First-principles data

Formula & Space group & System & Method & Result & measured \\
\hline
Ca2Sc2O5 & Pnma & - & DFT (r2SCAN) & volume 13.6 Å³/atom & - \\
VAlB4 & P6/mmm & - & DFT (r2SCAN) & formation energy -0.37 eV/atom & - \\
La4YON4 & C2/m & (31-2) surface & r2SCAN+rVV10 & work function 1.81 eV & - \\
MgZn4O5 & I-4 & - & hybrid DFT (HSE06) & theoretical least direct gap 2.93 eV & Zn0.8Mg0.2O (alloy, Fm-3m): smallest direct gap = 4.73 eV (film, abstract says band gap) \\
Ba2Sc8Co3Ir5 & I4/mmm & - & DFT (r2SCAN) & formation energy -0.70 eV/atom & - \\
CsBe4As3 & P4/mmm & - & r2SCAN+rVV10 & shear modulus 40 GPa; Young's modulus 95 GPa & - \\
ZnI2 & I4_1/acd & - & hybrid DFT (HSE06) & theoretical least direct gap 3.87 eV; theoretical band gap with spin-orbit coupling 3.51 eV & band gap = 4.75 eV \\
Y2Pd3H9 & P6/mmm & - & DFT (r2SCAN) & bulk modulus 59 GPa & - \\
MgHg2Cd8TcS12 & P1 & - & r2SCAN+rVV10 & bulk modulus 62 GPa & - \\
KBeSb & P4/nmm & - & r2SCAN+rVV10 & magnetic moment 0.00 μB/atom & - \\
MgNi2O4 & P4_122 & - & r2SCAN+U & density 4.92 g/cm³; energy above competing phases 40 meV/atom & - \\
Cs2K2ZnIn2As4 & Pccm & - & DFT (r2SCAN) & magnetic moment 0.00 μB/atom & - \\
PbGd4Se3 & R-3m & - & r2SCAN+rVV10 & largest atomic moment 7.08 μB; magnetisation 0.00 T; size of the spin polarisation at Fermi level 0.00 %; lead of parallel spins over the best other order -34 meV per magnetic atom & - \\
Sr2LaAlO5 & Ima2 & site: Sr2 & an estimate of Ce³⁺'s light (PBEsol ΔSCF and a learned potential's force constants) & estimated Stokes shift of Ce³⁺ 0.36 eV; estimated width of each of Ce³⁺'s two emission bands at 300 K 246 meV & - \\
SbF5 & C2/c & - & hybrid DFT (HSE06) & theoretical band gap 6.31 eV & - \\
Zr2Sb2O7 & C2/c & - & hybrid DFT (HSE06) & theoretical least direct gap 3.07 eV & - \\